Computed values

half-Heusler CoZrSb by HSE06, corrected for spin-orbit coupling -> calculated band gap 1.58 eV
rhombohedral SbI$_3$, after r2SCAN+rVV10 structural relaxation by QSGW with the vertex -> calculated band gap 3.07 eV; vs expt.: band gap = 2.3 eV
monoclinic NiP2 (space group C2/c), on the r2SCAN structure by HSE06 with spin-orbit coupling -> calculated band gap 1.09 eV; vs expt.: band gap = 0.5 eV (monoclinic, polycrystal, thermal gap, extrapolated to 0 K, resistivity versus temperature)
ZnBi$_2$B$_2$O$_7$ (space group Pba2) by r2SCANh -> calculated band gap 3.66 eV; vs expt.: ZnBi2B2O7 (phase not stated): band gap = 3.03 eV
Ga4SnS7 (space group Pc) by r2SCAN+rVV10, corrected for spin-orbit coupling -> calculated band gap 2.74 eV; vs expt.: band gap = 3.1 eV (monoclinic)
c-Zr$_3$N$_4$ (space group I$\bar{4}$3d) by PBE0 -> calculated band gap 2.25 eV; vs expt.: band gap = 1.6 eV (cubic Th3P4 type, direct; spectroscopy combined with theory, soft X-ray spectroscopy)
rutile MnF$_2$ (space group P4$_2$/mnm) by rVV10 -> calculated band gap 1.80 eV; vs expt.: band gap = 9.0 eV (rutile)
SnBa$_2$CsS$_4$Cl (space group P2$_1$/c), after r2SCAN+rVV10 structural relaxation by HSE06 -> calculated band gap 3.78 eV; vs expt.: SnBa2CsS4Cl (α, monoclinic): band gap = 2.6 eV
Ag$_8$GeS$_6$ (space group Pna2$_1$), geometry optimized with r2SCAN by TASK -> calculated band gap 1.54 eV; vs expt.: band gap = 1.39 eV (single crystal, photocurrent quantum yield spectra)
SmK$_3$As$_2$S$_8$ (space group C2/c) by B3LYP (remark: 4f levels left out) -> calculated band gap 3.13 eV; vs expt.: band gap = 2.2 eV (UV/vis/NIR spectroscopy)
Ba4B11O20F (space group Cmc21) by HSEsol -> calculated band gap 6.70 eV
Hg$_3$Bi$_2$S$_2$Cl$_8$ (space group C2/m) by r2SCAN-L -> calculated band gap 3.08 eV; vs expt.: band gap = 3.26 eV (optical measurement)
Ta$_2$Ca$_2$O$_7$ (space group C2) by revPBE -> calculated band gap 3.33 eV
defect chalcopyrite Ga$_2$HgSe$_4$, after r2SCAN+rVV10 structural relaxation by HISS -> calculated band gap 2.25 eV; vs expt.: band gap = 2.08 eV (experimental column of Table 2)
InCsCl$_3$ (space group I4/m), after r2SCAN+rVV10 structural relaxation by an optimally tuned hybrid with spin-orbit coupling -> calculated band gap 3.67 eV; vs expt.: optical gap = 3.0 eV (charge-ordered distorted double perovskite, 300 K, optical absorbance)
zircon (ZrSiO$_4$), geometry optimized with r2SCAN by G0W0 from PBE -> calculated band gap 7.09 eV; vs expt.: band gap = 7.1 eV (estimate from synchrotron-excited luminescence spectra)
SnNiHf half-Heusler by B3LYP -> calculated band gap 0.94 eV; vs expt.: band gap = 0.22 eV (half-Heusler, approximate, undoped)
CrCl$_2$ (space group Pnnm) by HSE06 -> calculated band gap 3.93 eV
CdEuGeS$_4$ (space group Ama2), geometry optimized with r2SCAN by HSE06 -> calculated band gap 2.11 eV; vs expt.: band gap = 2.5 eV (orthorhombic)
Ga$_2$Na$_2$GeS$_6$ (space group Fdd2) by PBE0 -> calculated band gap 4.57 eV; vs expt.: band gap = 3.29 eV (orthorhombic)
TaKO$_3$ (space group Pm$\bar{3}$m), geometry optimized with r2SCAN by an optimally tuned hybrid with spin-orbit coupling -> calculated band gap 3.94 eV; vs expt.: band gap = 3.5 eV (n-type)
YbCl$_2$ (space group Pbca) by HSE06 -> calculated band gap 3.40 eV
MgBr$_2$ (space group P$\bar{3}$m1) by HSE06 -> calculated band gap 5.76 eV; vs expt.: band gap = 8.2 eV
Rb$_2$TeI$_6$ (space group Fm$\bar{3}$m), after r2SCAN+rVV10 structural relaxation by QSGW -> calculated band gap 2.50 eV; vs expt.: Rb2TeI6 (P4/mnc): optical gap = 1.46 eV (300 K, diffuse reflectance)
2H-MoSe2 (space group P63/mmc) by PBE0 -> calculated band gap 2.56 eV; vs expt.: band gap = 1.1 eV (2H, indirect)
EuP₂Zn₂ (space group P3̄m1, No. 164) by r2SCANh -> calculated band gap 0.38 eV
corundum-type Ta$_2$Mg$_4$O$_9$ (space group P$\bar{3}$c1) by HSE06, corrected for spin-orbit coupling -> calculated band gap 5.97 eV
pyrite-type OsS$_2$, geometry optimized with r2SCAN by PBEsol with its own U and V -> calculated band gap 0.90 eV; vs expt.: optical gap = 2.0 eV (300 K, direct)
Ag2In2GeSe6 (space group Cc), on the r2SCAN+rVV10 structure by HISS -> calculated band gap 1.73 eV; vs expt.: optical gap = 1.59 eV (single crystal, 200 K)
HgTlCl$_3$ (space group Pnma), after r2SCAN+rVV10 structural relaxation by HSE06 -> calculated band gap 3.45 eV; vs expt.: band gap = 2.74 eV (single crystal, 292 K, optical absorption edge)
inverse spinel TiFe$_2$O$_4$ (space group Imma) by LDA -> calculated band gap 0.00 eV; vs expt.: TiFe2O4 (Fd-3m): band gap = 2.2 eV
BaV2O5(SeO3) (space group Pnma), on the r2SCAN structure by PBE0 -> calculated band gap 4.00 eV; vs expt.: band gap = 2.13 eV (powder, UV-vis diffuse reflectance)